First-principles data

| formula | symmetry | case | functional | remark | result | experiment |
|---|---|---|---|---|---|---|
| Ag-Al compound AgAl5 | #10 | - | EAM (force field) | - | frequency of the lowest Γ-point optical mode (negative values denote imaginary frequencies) 80.02 cm⁻¹ | - |
| zinc-blende beryllium selenide | #216 | biaxially strained by -0.75% in the (001) plane | AM05 | - | theoretical energy gap 2.5 eV | unstrained BeSe (F-43m): band gap 4.2 eV |
| CaPd5 | P6/mmm | - | PBEsol | - | unit-cell edge length a 5.256 Å; lattice parameter c 4.382 Å; density 9.062 g/cc; mean nearest-neighbour distance 2.708 Å | a = 5.147, c = 4.224 Å (diffraction) |
| B3 zinc monoxide | - | - | PET-OMAD-S (machine-learned potential) | - | Poisson's ratio (Voigt–Reuss–Hill average) 0.376; aggregate compressional wave velocity V_P 5.824 km s⁻¹; transverse sound velocity v_t of the polycrystalline aggregate 2.593 km s⁻¹; θ_D from elastic constants 382.7 K | ZnO (P63mc): longitudinal speed of sound 6.33 km/s, transverse speed of sound 3 km/s, Debye temperature 419 K (298 K, from elastic constants, sound velocities); ZnO (zincite, P63mc): Poisson's ratio 0.357 (polycrystal, 298 K, 99% dense, ultrasonic interferometry) |
| MgCdSSe | #160 | - | PBEsol | - | theoretical energy gap 1.6 eV | - |
| LiIS3 | #173 | - | PBE0 | - | theoretical energy gap 3.3 eV | - |
| rock-salt magnesium monoxide | - | biaxially strained by -1% in the (001) plane | rigid-ion Morse (force field) | - | strain energy 2.025 meV per atom; mean in-plane stress σ_∥ (positive = tensile) -3.491 GPa | - |
| otavite (cadmium(II) carbonate) | #167 | - | PBEsol | - | electron effective mass m* 0.58 m0 | - |
| B1 zirconium(III) nitride | - | biaxially strained by -1.5% in the (001) plane | PBE | - | atomic volume 12 Å3/atom | unstrained ZrN (Fm-3m): volume 11.99 Å³/atom (diffraction) |
| sodium indate (NaInO2) | #166 | -0.5% uniaxial deformation along [0001] | LDA | doubtful | directional harmonic mean hole mass ⟨1/m_h*⟩⁻¹ 1.414 m0 | - |
| indium gallium nitride InGaN2 | #115 | - | PBEsol | - | elastic stiffness constant C33 219.4 GPa; elastic stiffness constant C44 103.8 GPa; Poisson's ratio (Voigt–Reuss–Hill average) 0.300; estimated Vickers hardness (empirical correlation) 11.04 GPa; aggregate compressional wave velocity V_P 6.215 km s⁻¹; transverse sound velocity v_t of the polycrystalline aggregate 3.324 km s⁻¹ | - |
| α-lanthanum carbide | - | - | r2SCAN+SOC | - | mean density of states in a window of roughly ±0.2 eV centred on E_F 0.327 states/eV per atom; average v_F 7.479 10⁵ m/s | - |